Simulation summary

We ran PBEsol on the point defect Ce_{La} in LaRu₄B₄ (P4₂/n) (1 in every 4 substituted) and found that its density of states within about 0.4 eV of the Fermi level is 0.583 states/eV per atom.
When BaMnCoP₂ (100) (I-4m2) (3.8 Å thin film) is calculated with HSE06, the computed band gap is 0.00 eV.
We ran PBEsol on double perovskite CaHe₂ZrF₆ (110) (9.0 Å thin film) and found that its ionization potential is 8.34 eV.
We ran r²SCAN+rVV10 on an isolated sheet of orthorhombic germanium(II) sulfide (4 ML) and found that its computed band gap is 1.42 eV. As measured, GeS (Pnma) has a band gap of 1.6 eV (nanostructure, 60 layers, absorption edge).
We ran r2SCAN on the point defect V_{La} (q = 0) (14-fold site) in La₃Pt₂Cu₂Ge₄ (Immm) (vs. pure elements, 33 atoms/cell) and found that its formation energy is 4.23 eV.
We ran PET-MAD-S 1.6 (machine-learned potential) on the point defect Liᵢ (q = 0) in SnSi₃C₂Ge₂ (Fmm2) (vs. pure elements, 32 atoms/cell) (remark: doubtful: it relaxed to a cell whose proportions differ from the given one's by over 8%) and found that its formation energy is 0.57 eV.
When a sheet of Sc2O2ClBr (Pmm2) (2 layers) is calculated with r²SCAN+D3(BJ), the computed band gap is 3.70 eV.
We ran PBEsol+DMFT on Fe₃In (P6₃/mmc) and found that its largest lasting moment of a d shell in the paramagnet is 1.983 μB and its largest instantaneous moment of a d shell is 2.442 μB.
When the point defect Au_{Ti} in dititanium carbide (Ti₂C) (I4₁/amd) (1 in every 16 substituted) is calculated with PBEsol, the density of states within about 0.4 eV of the Fermi level is 0.674 states/eV per atom.
We ran HSE06 on Zn₂In₃ (100) (P4/mbm) (10.8 Å thin film) and found that its work function is 4.10 eV.
We ran r2SCAN on the point defect Seᵢ (q = 0) in Zn₅S₂SeTe₂ (Cm) (vs. pure elements, 30 atoms/cell) and found that its formation energy is 2.04 eV.
When the (110) surface of Sc5Co4Pd (P4/mmm) (4.3 Å film) is calculated with r2SCAN, the density of states within about 0.2 eV of the Fermi level is 1.007 states/eV per atom.
When Ir substituting for Ag in phi-AgIn2 (I4/mcm) (1 in 8) is calculated with r2SCAN, the density of states within about 0.4 eV of the Fermi level is 0.374 states/eV per atom.
When HfZr₂C₃ (I4/mmm) is calculated with PBEsol, the volume is 12.6 Å³ per atom.
When Ti₃Mn₃Cr₂ (R-3m) is calculated with PBEsol, the formation energy is -0.17 eV per atom.
We ran r²SCAN+D3(BJ) on the point defect Te_{I} (site 3 of 3) in ordered TiBr₀.₅I₂.₅ (Amm2) (1 in every 20 substituted) and found that its lattice constant a is 6.532 Å, its lattice constant b is 12.37 Å, its lattice constant c is 7.005 Å, its mean distance from the doped site to its 2 nearest neighbours is 2.623 Å and its change in volume per atom is -0.956 %.
We ran r²SCAN+rVV10 on the point defect V_{Bi} (q = 0) in tristrontium dibismuthide (Sr₃Bi₂) (R-3c) (periodic cell with 30 atoms) and found that its net spin moment of the cell is 1 μB and its largest spin moment on one atom is 0.050 μB.
When Mg6PSe5 (R3m) (far pair) is calculated with PET-OMat-S (machine-learned potential), the interaction energy of the pair (negative for attraction) is 0.817 eV.
We ran GW (G0W0 from r²SCAN) on the point defect Y_{Sc} (site 2 of 2) in cubic scandium(III) oxide (Ia-3) (1 in every 16 substituted) and found that its computed widest gap near the Fermi level is 6.262 eV and its computed gap between filled and empty levels is 6.262 eV. Experimentally, undoped Sc2O3 (Ia-3) has a band gap of 6.3 eV.
We ran r²SCAN+rVV10 on body-centered tetragonal elemental gallium and found that its volume is 17.6 Å³ per atom. When Ga (Cmcm) is measured, the volume is 18.68 Å³/atom (257 K, diffraction).
We ran r2SCAN on RuRhCo₂Ni (Cm) and found that its volume is 12.1 Å³ per atom.
When an isolated sheet of W₂MoS₄Te₂ (Cm) (2 ML) is calculated with rev-vdW-DF2 (remark: doubtful), the mean electron effective mass is 0.72 electron masses.
We ran PBEsol on HgAlBSnO₆ (R3) and found that its formation energy is -1.78 eV per atom.
When ordered TiSi₀.₅Ge₁.₅ (Pm) is calculated with r2SCAN, the volume is 15.6 Å³ per atom.
When the point defect In_{Al} (q = 0) in In₂AlP₂As (Cm) (periodic cell with 36 atoms) is calculated with HSE06, the mean outward shift of the defect site's first shell of neighbours is 0.141 Å and the largest shift of a host atom is 0.149 Å.
We ran HSE06 on the point defect Mn_{Al} in tetragonal Pt₃Al (P4/mbm) (1 in every 8 substituted) (remark: doubtful: it includes the strain energy of another functional's geometry) and found that its substitution energy is 1.33 eV.
When the point defect Si_{Mg} (q = 0) in MgRuCoSi (F-43m) (vs. pure elements, 32 atoms/cell) is calculated with r2SCAN, the formation energy is -1.97 eV.
When FePSe (P2₁/c) is calculated with MACE-MPA-0 (machine-learned potential), the formation energy is -0.40 eV per atom.
We ran optPBE-vdW on Ba₃MnN₃ (0001) (P6₃/m) (10.9 Å thin film) and found that its net magnetic moment is 0.14 μB per atom.
When Ag₂CuSn (Pmmn) is calculated with PET-OMat-S (machine-learned potential), the volume is 17.9 Å³ per atom.
We ran OFR2 on the point defect Au_{Pd} in SrPd₄Al₈ (C2/m) (1 in every 8 substituted) and found that its density of states within about 0.4 eV of the Fermi level is 0.270 states/eV per atom.
When NbVS₅ (P2₁/m) is calculated with r²SCAN+D3(BJ), the density of states within about 0.4 eV of the Fermi level is 0.377 states/eV per atom.